Computed values

Within DFT (r2SCAN), Pd2BiTe (P-6m2, #187) (+1.2% uniaxial strain along [1-100]) is found to have a volume of 22.3 Å3/atom.

Within WC, ScTiHf2Pd12 (I4/mmm, #139) (-0.5% uniaxial strain along [100]) is found to have a N(E) within ~0.4 eV of EF of 0.162 states/eV per atom.

InPbSb (P6_3mc, #186) (-1.5% biaxial strain in the (0001) plane) was studied in hybrid DFT (HSE06), where its theoretical bandgap equals 0.00 eV.

Within r2SCAN+SOC, HfZr6In (Cmmm, #65) (Cmmm order) (remark: doubtful: it includes the strain energy of another functional's geometry) is found to have a total energy with respect to the P4/mmm-ordered phase of 11.54 meV/atom.

Within TM, Sc5GeSeS4 (C2/m, #12) is found to have a N(E) within ~0.4 eV of EF of 0.221 states/eV per atom.

C10H18 (P21/c) (at 2 GPa) was studied in rVV10, where its theoretical bandgap equals 6.17 eV.

Within DFT (LDA), Fe2Co2Ga (R-3m, #166) is found to have an orbital part of the moment on the most strongly magnetic element of 0.051 μ_B, a Poisson's ratio (Voigt–Reuss–Hill average) of 0.317, a speed of sound (longitudinal, polycrystalline) of 6.220 km s⁻¹, a polycrystalline transverse sound velocity of 3.217 km s⁻¹ and a θD from the mean sound velocity of 485.5 K.

Within hybrid DFT (HSE06), spinel Mg2GeO4 is found to have a volume of 10.0 Å3/atom. Experimentally, it has a volume of 10.01 Å³/atom (diffraction).

Within DFT (PBEsol), A-site-ordered spinel CuInCr4Se8 (spins up-up-down-down) is found to have a magnetic moment of 0.00 μB per atom.

Ga2STe2 (Imm2) (+0.75% biaxial strain in the (100) plane) was studied in PET-OMAD-S+D3(BJ) (machine-learned potential), where its volume equals 26.2 Å3/atom.

Within optB88-vdW, Pd3Nb2S8 (P-3m1) (remark: doubtful: it includes the strain energy of another functional's geometry) is found to have a ΔEf of -0.76 eV per atom.

Ta2CoZn (P4/mmm, #123) was studied in rMS-RPBEl, where its N(E) within ~0.2 eV of EF equals 0.758 states/eV per atom and its mean Fermi velocity ⟨vF⟩ equals 3.418 10⁵ m/s.

Within PET-OMat-S (machine-learned potential), alpha-SrSiO3 (C2/c) (+1.2% uniaxial strain along [010]) is found to have an E_strained − E_unstrained of 0.529 meV/atom and an axial stress under uniaxial loading (tensile positive) of 0.911 GPa.

ordered Zn0.5Cd0.25Hg0.25Se (I-42m, #121) was studied in mTASK, where its theoretical bandgap equals 1.78 eV.

Within DFT (PBEsol), PbZrO3 (P21/m) (+2.4% uniaxial strain along [010], other dimensions held) (remark: doubtful) is found to have a harmonic mean of the directional hole effective masses of 1.087 mₑ.

Within HSE06+D3, beta-acetonitrile (C2H3N) (Cmc21) (at 2 GPa) is found to have a volume of 8.8 Å3/atom. Experiment gives C2H3N (Cmc21) at ambient pressure a volume of 10.74 Å³/atom (206 K, diffraction).